Computed values

copper hydride (P6₃mc) / r2SCAN, at 300 K with vibrations / volume 8.2 Å3/atom [experiment: volume 8.36 Å³/atom (diffraction)]